{"compound": "Pb3Zn2Te5", "space_group": "I-4m2", "method": "BLYP", "remark": "without LO-TO splitting", "highest zone-center phonon frequency [cm⁻¹]": 152}
{"compound": "indium monotelluride (InTe)", "space_group": "Fm-3m", "method": "MACE-MPA-0 (machine-learned potential)", "volume [Å³ per atom]": 31, "observed": "volume = 29.22 Å³/atom (diffraction)"}
{"compound": "ordered BeTe0.75Se0.25", "space_group": "Amm2", "system": "(010)-plane biaxial strain: +3%, cell clamped out of plane", "method": "SCAN+rVV10", "energy relative to the unstrained cell [meV/atom]": 16.45, "mean in-plane stress, positive in tension [GPa]": 3.760}
{"compound": "aluminum antimonide (AlSb)", "system": "-1% uniaxial strain parallel to [110]", "method": "DFT-r2SCAN", "density [g/cm³]": 4.200, "mean distance to the nearest neighbour [Å]": 2.669, "shortest distance from Al to its first shell of neighbours [Å]": 2.669, "longest distance from Al to its first shell of neighbours [Å]": 2.677, "mean transverse strain [%]": 0.244, "observed": "unstrained AlSb (cubic, F-43m): density = 4.26 g/cm³ (298 K)"}
{"compound": "Ca2AuO2Br", "space_group": "R-3m", "method": "DFT (LDA)", "remark": "doubtful: it includes the strain energy of another functional's geometry", "formation energy [eV per atom]": -2.3}
{"compound": "Ti2ZrC3", "space_group": "Immm", "method": "DFT-PBEsol", "density of states within about 0.2 eV of the Fermi level [states/eV per atom]": 0.154, "Drude plasma energy (mean over directions) [eV]": 3.304, "resistivity times mean free path, ρλ (mean over directions) [10⁻¹⁶ Ω m²]": 27.68}
{"compound": "TaPtSi", "space_group": "P63mc", "method": "HSE12", "volume [Å³ per atom]": 15}
{"compound": "LaAlSb2S6", "space_group": "R3m", "method": "DFT (LDA)", "hole mass (harmonic mean over directions) [m_e]": 0.630}
{"compound": "Ba2IrZnN", "space_group": "P4/mmm", "system": "+2% uniaxial strain along [110]", "method": "DFT-PBEsol", "volume [Å³ per atom]": 24}
{"compound": "Ti3Co", "space_group": "Immm", "method": "DFT-PBEsol", "volume [Å³ per atom]": 14}
{"compound": "Hg3Zn3SeTe5", "space_group": "P3m1", "system": "P = 1.5 GPa", "method": "Stillinger-Weber (force field)", "lowest optical phonon at the zone centre (negative if imaginary) [cm⁻¹]": 22.14}
{"compound": "KNa2TlCl4", "space_group": "P2/m", "method": "PBEsol+D3", "formation energy [eV per atom]": -1.9}